HSE06 hybrid DFT predicts that neutral Se<sub>S</sub> (site 5 of 5) in trigonal MgZn<sub>5</sub>S<sub>5</sub>Se (P3m1, #156) (48-atom cell, from the pure elements) has an energy of formation of 0.23 eV.

DFT (PBEsol) predicts that Bi substituting for Nb in Nb3In (Pm-3n) (1 in 24) has a lattice parameter along the a axis of 5.290 Å, a mean dopant-site bond length (CN = 14) of 3.160 Å and a lattice volume change on a per-atom basis of 1.698 %.

PET-OMat-S (machine-learned potential) predicts that orthorhombic MgBeC<sub>2</sub>N<sub>4</sub> (C222, #21) has an atomic volume of 11.8 A^3/atom.

r2SCAN+D3(BJ) predicts that a (1 1 0) slab of tetragonal MgSc<sub>5</sub>Ir<sub>4</sub> (P4/mmm, #123) (8.9 Å film) has a calculated energy gap of 0.00 eV.

DFT (PBEsol) gives monoclinic La<sub>5</sub>YAs<sub>6</sub> (C2/m, #12) a B<sub>0</sub> of 73 GPa.

HSE06 hybrid DFT gives Al substituting for In (site 2 of 2) in In3GaAs4 (Pmm2) (1 in 12) a calculated widest gap in the density of states around E<sub>F</sub> of 0.622 eV and a calculated energy gap between occupied and unoccupied states of 0.622 eV. Measurements on undoped In0.75Ga0.25As (alloy, F-43m) find a band gap of 0.57 eV (12 K, band-to-band photoluminescence peak).

HSEsol gives a (0 0 1) slab of orthorhombic CaNiIn<sub>2</sub> (Cmcm, #63) (11.3 Å film) a density of electronic states g(E) within roughly 0.2 eV on either side of the Fermi level of 0.528 states/eV per atom.

r2SCAN meta-GGA gives a (11-20) slab of trigonal TiMo<sub>3</sub>Ga<sub>2</sub>C<sub>2</sub> (P3m1, #156) (7.6 Å film) a mean nearest-neighbor separation of 2.200 Å, a slab thickness between the outermost nuclei of 6.281 Å and a shortest interatomic distance of 1.980 Å.